crystal, symmetry, case, theory, remark, result, experiment
In₂GaFeTe₆, #187, -, PBE, -, magnetization M 0.26 Bohr magnetons per atom, -
graphite (C), #194, "under biaxial strain of +3% in the (0001) plane, other dimensions fixed", rVV10, -, "strain energy per atom 56.49 meV per atom; average in-plane normal stress (+ tensile, − compressive) 31.67 GPa", -
Fe₂Pt₃Ni₃, #65, -, PBE, -, magnetization M 1.20 Bohr magnetons per atom, -
TiMo₅, #10, -, EAM (force field), -, volume 15.9 Å³ per atom, -
MoCrSe6, Pm, -, r²SCAN+rVV10, doubtful, DOS near EF (about ±0.2 eV) 0.242 states/eV per atom, -
WC-type NbN, P-6m2, +1% uniaxial strain along [0001], TPSS, -, DOS near EF (about ±0.2 eV) 0.099 states/eV per atom, -
Mg₃CdO₄, #221, -0.5% (111) biaxial strain, HSE06, "doubtful: the step to a band edge, which was taken from another method's bands, may not hold here", calculated Eg 2.65 eV, -
trigonal Te, -, -, LDA, without LO-TO splitting, highest-frequency Γ mode without LO–TO splitting 125 cm^-1, "highest zone-centre phonon = 140 cm⁻¹ (trigonal, 300 K, Raman scattering)"
In₃PAs₂, #156, -, GFN1-xTB (tight binding), -, volume 27.5 Å³ per atom, -
Pb₂AsTaS₆, #12, -, SevenNet-l3i5 (machine-learned potential), -, G_VRH 15.93 GPa; Young's modulus (Voigt–Reuss–Hill average) 43.99 GPa; VRH Poisson's ratio 0.380; longitudinal sound velocity vl (polycrystalline) 3.681 km s⁻¹; polycrystalline shear wave velocity 1.617 km s⁻¹; elastic-constant Debye temperature TD 189.8 K, -
MoTiC₂, #156, -, r2SCAN, -, volume 11.8 Å³ per atom, -
NbMnCoAl, #216, -1.5% (001) biaxial strain, PBEsol0, "doubtful: the step to a band edge, which was taken from another method's bands, may not hold here", calculated Eg 1.75 eV, -
Co₄HfZrSi₄, #12, "ε_[100] = -3%, uniaxial", SevenNet-0 (machine-learned potential), -, strain energy per atom 6.107 meV per atom; tension-positive uniaxial stress -4.776 GPa, -
Td-WTe₂, -, "ε_[010] = -1%, uniaxial", r²SCAN+D3(BJ), -, cell length a 3.511 Å; lattice parameter b 6.210 Å; lattice parameter c 14.28 Å; D_calc 9.365 g/cc; nearest-neighbor distance averaged over all atoms 2.742 Å; shortest W–neighbor distance in the first coordination shell 2.708 Å, "WTe2 (orthorhombic Td, Pmn21): a = 3.496, b = 6.282, c = 14.073 Å (earlier experimental lattice parameter, on the paper's own axes); unstrained WTe2 (Pmn21): density = 9.43 g/cm³"
YCo₃B₂, #191, +3% (0001) biaxial strain, LDA, -, DOS near EF (about ±0.2 eV) 0.568 states/eV per atom, -
In₂Ga₂PSb₃, #160, -, PBEsol, -, DOS near EF (about ±0.2 eV) 0.089 states/eV per atom, -
double perovskite Ba₂YNbO₆, -, "under biaxial strain of +1.5% in the (001) plane, other dimensions fixed", PBEsol, doubtful, electron effective mass 0.69 m0, -
TiMoN₂, #187, -, PBEsol, -, elastic stiffness coefficient c13 147.9 GPa; elastic stiffness coefficient c33 593.2 GPa; elastic stiffness coefficient c44 88.99 GPa; VRH Poisson's ratio 0.386, -
B₈N₇P, #6, "ε_[010] = +1.6%, uniaxial", PBEsol, -, volume 6.6 Å³ per atom, -
ZnO, #160, -, PBEsol, -, volume 11.8 Å³ per atom, "ZnO (P63mc): volume = 11.90 Å³/atom (298 K, diffraction)"
Ta2GaC MAX phase, P63/mmc, -0.5% uniaxial strain along [0001], PBEsol, -, DOS near EF (about ±0.2 eV) 0.393 states/eV per atom, -
Nb₂Ti₂Se₅Te₃, #6, -, LDA, doubtful: it includes the strain energy of another functional's geometry, ΔEf -0.80 eV/atom, -
Ta₂Mo, #69, -, PBEsol, -, bulk elastic modulus 228 GPa, -
Ni₃AgAl₄, #65, +0.75% (001) biaxial strain, PBEsol, -, cell length a 6.106 Å; lattice parameter b 11.93 Å; lattice parameter c 2.816 Å; D_calc 6.348 g/cc; nearest-neighbor distance averaged over all atoms 2.533 Å; shortest Ni–neighbor distance in the first coordination shell 2.503 Å, -
LiCoCrF₆, #163, -, PBE+U, -, volume 11.1 Å³ per atom, -
TaW₂Mo₂, #12, +0.8% (001) biaxial strain, r2SCAN, -, volume 16.3 Å³ per atom, -
NbOBrI, -, "freestanding sheet, strained +0.75% along both in-plane axes", PBEsol, -, nearest-neighbor distance averaged over all atoms 2.280 Å; vertical distance between the top and bottom atoms 4.162 Å; shortest I–neighbor distance in the first coordination shell 2.864 Å; maximum distance from I to its first-shell neighbors 2.864 Å, -
CsO, #71, lattice parameters set to RbO values, PBE, -, calculated lowest direct bandgap 2.042 eV, -
InSbSeTe₂, -, freestanding sheet, WC, -, direction-averaged hole mass mh (harmonic mean) 0.336 m0, -
TiNiCuGa, #99, -, AM05, doubtful: it includes the strain energy of another functional's geometry, ΔEf -0.28 eV/atom, -
In₂GaAlO₆, #8, "under biaxial strain of +2% in the (001) plane, other dimensions fixed", r2SCAN, -, electron effective mass 0.24 m0, -
Zn3O2S, Imm2, at 6 GPa, PBE, -, cell length a 3.424 Å; lattice parameter b 10.28 Å; lattice parameter c 4.708 Å; D_calc 5.215 g/cc; nearest-neighbor distance averaged over all atoms 2.027 Å; shortest Zn–neighbor distance in the first coordination shell 1.977 Å, -